r2SCAN+rVV10 predicts that orthorhombic GeS(100) (Pnma) (against: water) has a depth of the valence band maximum below the vacuum level in semilocal DFT of 4.96 eV and a χ (semilocal DFT) of 3.67 eV. Measurements on GeS (Pnma) find an electron affinity of 4.11 eV (photoemission ionisation energy minus band gap). Measurements on GeS (orthorhombic (GeS-type, Pnma)) find an ionisation energy of 5.7 eV (photoemission). PBE gives face-centered cubic Pd (spin polarisation off) a crystal density of 11.53 g cm⁻³, a cohesive energy per atom of 3.71 eV per atom and a total density of states (TDOS) at E_F of 2.57 per eV per atom. When Pd (Fm-3m) is measured, the density is 12.02 g/cm³ (wrought metal) and the cohesive energy is 3.89 eV per atom (tabulated as surface binding energy, taken equal to cohesive energy). r2SCAN+rVV10 gives the (130) surface of MAB phase Mo2AlB2 (Cmmm) a work function φ of 4.88 eV. PBEsol gives BaGe2KO7Sc (Cc) a calculated direct band gap of 3.81 eV. PBE gives Pd2ScY (Fm-3m) a magnetic moment of 0.00 μB/atom. PBEsol Born-Oppenheimer dynamics predicts that InAs (Hg knock-on, strain −2%) has a displacement threshold T_d of 4.73 eV. r2SCAN predicts that Ac2LuMg(110) (Fm-3m) has a work function φ of 3.13 eV. r2SCAN+rVV10 predicts that PdTl2(111) (Fm-3m) has an E_surf of 0.71 J m-2. r2SCAN+rVV10 predicts that AuBa2IO2 (C2/m) has a magnetic moment of 0.00 μB/atom. r2SCAN gives Ge2MgSr2 (Cmcm) a crystal density of 4.18 g cm⁻³, a formation energy ΔE_cp relative to the most competing phases of 16 meV atom⁻¹, a cohesive energy per atom of 3.27 eV per atom and a total density of states (TDOS) at E_F of 0.12 per eV per atom. the learned potential PET-MAD (on structures that it relaxed and DFT didn't) predicts that CaCl4Na2 (Imma) (ion: Na, by: vacancy) has a Na vacancy migration barrier from a machine-learned potential of 0.30 eV and a MLIP migration energy for three-dimensional vacancy-mediated Na diffusion of 0.48 eV. r2SCAN predicts that C2CdMg3Ti3 (R3m) has an atomic volume of 16.2 Å3/atom. VASP (PBEsol with hybrid band edges) gives CdTe containing 10^16.9 Li atoms/cm³, grown at 650 °C and anion richness 1 (0 = anion-poor, 1 = anion-rich) a log10 of the free hole concentration p in cm⁻³ of 16.74, an E_A − E_V of 0.0498 eV, a compensating charge density (log10 of the value in cm⁻³) of 16.09 and a dopant chemical potential relative to saturation of -0.659 eV. VASP (HSE06) and PyCCE predicts that 3C-SiC:NV⁻ (Ge+Ge cap, strain (0, +0.6, 0)%, 2.955% C-13, 0.5% Si-29) has a number of nuclear quantum memories per colour centre of 0.429, an inhomogeneous spin coherence time of 2.64 µs and a spin coherence time T_2 of 1.38 ms. r2SCAN+rVV10 predicts that In3K2Pd4 (P-3m1) has a formation enthalpy of -0.38 eV per atom. PBE-D3 predicts that the C2H4···Ca adsorption complex with Ca embedded in MgO(001) at −1% substrate strain has a distance to the site of 3.06 Å and a ΔE_vac of -0.31 eV. r2SCAN gives betaII-Li3O4V a r2SCAN electronic dielectric constant of 3.06. HSE (33% exchange) defect energies with mass action predicts that phosphorus-doped ZnTe with a dopant concentration of 10^17.05 cm⁻³, annealed at 400 °C after growth at 900 °C, an anion share of 0.4 and a hydrogen partial pressure of 10^0 bar has a log10 of the free hole concentration p in cm⁻³ of 17.07 and a dopant chemical potential relative to saturation of -0.988 eV. PBEsol predicts that C15 Au2Na has an atomic volume of 19.8 Å3/atom. As measured, it has a volume of 20.16 Å³/atom (diffraction). r2SCAN predicts that CsBa2Pb3F11 (Cm) has a magnetic moment of 0.00 μB/atom. r2SCAN+rVV10 gives Br2NbSe2 (P-1) a formation enthalpy of -0.90 eV per atom. r2SCAN gives CsF4Ga (Pmmn) a magnetic moment of 0.00 μB/atom. r2SCAN predicts that Ge2N3Na (Cmc21) has a hole effective mass in the heaviest direction of 6.06 m0, a valence-band DOS effective mass of 8.09 m0, a splitting between the top two valence bands at the VBM of 0.05 eV and a minimum VB1–VB2 splitting over states near the VBM of 0.00 eV. r2SCAN gives C2NiTh2 (I4/mmm) a magnetic moment of 0.00 μB/atom.